Q: What does r2SCAN+rVV10 give for KAu2Sb2 in P4/nmm?
A: The volume is 25.6 Å³/atom.

Q: What does r2SCAN+rVV10 give for Li2SnI4 in R-3m?
A: The volume is 35.9 Å³/atom.

Q: What does r2SCAN+rVV10 give for Li3AlSb2 in Cmce?
A: The volume is 22.4 Å³/atom.

Task: estimate the DFT (r2SCAN) result for Ti2IrGa2 in I4/mmm.
Answer: volume 15.5 Å³/atom

Task: estimate the DFT (r2SCAN) result for HfZr2Ni2 in C2/m.
Answer: volume 17.9 Å³/atom

Task: estimate the DFT (r2SCAN) result for LiCuAl2S4 in Pc.
Answer: volume 19.0 Å³/atom

Q: What does r2SCAN+rVV10 give for Li2SiSe3 in Cmc21?
A: The volume is 22.8 Å³/atom.

Q: What does MS2 give for Rb2Si4O9 in P-1?
A: The volume is 16.7 Å³/atom.

Task: estimate the r2SCAN+rVV10 result for InSn2S6 in P-3m1.
Answer: volume 22.8 Å³/atom

Task: estimate the DFT (r2SCAN) result for ZrMnGe in P-62m.
Answer: volume 17.2 Å³/atom

Task: estimate the r2SCAN+U+rVV10 result for CaCo2Te3O8Cl2 in P21/c.
Answer: volume 16.5 Å³/atom

Q: What does DFT (r2SCAN) give for CsRb2Cu3V2O8 in R-3m?
A: The volume is 18.1 Å³/atom.

Q: What does DFT (r2SCAN) give for BaLa3Cu2N4 in Amm2?
A: The volume is 18.3 Å³/atom.

Task: estimate the DFT (r2SCAN) result for Nb3Au in P4/nmm.
Answer: volume 17.9 Å³/atom
In the lab, Nb3Au (Pm-3n) shows a volume of 17.56 Å³/atom (diffraction).

Task: estimate the r2SCAN+rVV10 result for CsPd2Sb in Pmmn.
Answer: volume 28.8 Å³/atom

Q: What does DFT (r2SCAN) give for WRe4C3 in P63/mmc?
A: The volume is 11.3 Å³/atom.